Calculated properties

compound & symmetry & system & functional & result \\
\hline
Mn2GeSi & P21 & - & r²SCAN & shear modulus G 92 GPa; elastic modulus 227 GPa \\
AlYSr$_2$Li$_4$SiN$_6$ & Cm & - & an estimate of Ce³⁺'s light (r²SCAN+U ΔSCF and a learned potential's force constants) & estimated Ce³⁺ Stokes shift 0.42 eV; est. emission FWHM per band (Ce³⁺ doublet, 300 K) 265 meV \\
RbCsSiTe$_3$ & C2/m & - & r²SCAN+rVV10 & formation energy -0.8 eV per atom \\
Ir-Pd-Cu-Ga compound IrPd$_4$Cu$_9$Ga$_2$ & Cmmm & (041)-oriented surface & r²SCAN & adsorption energy of the undissociated CH$_4$ molecule with the r²SCAN meta-GGA -0.08 eV \\
LaYO2(O2) & P21/m & - & r²SCAN+rVV10 & net magnetization 0.0 μB/atom \\
Ca$_3$CdO$_4$ (calcium cadmium oxide) & I4/mmm & - & r²SCAN+rVV10 & incompressibility 127 GPa \\
Fe-Co-Pt compound FeCoPt$_2$ & I4/mmm & - & r²SCAN & shear modulus G 95 GPa; elastic modulus 250 GPa \\
Cs$_2$SrF$_4$ (cesium strontium fluoride) & Cmce & - & r²SCAN+rVV10 & calculated density 4.36 g/cm3; E$_{compound}$ − E$_{competing}$ phases 26 meV/atom; cohesive energy (E$_{coh}$) 4.48 eV per atom \\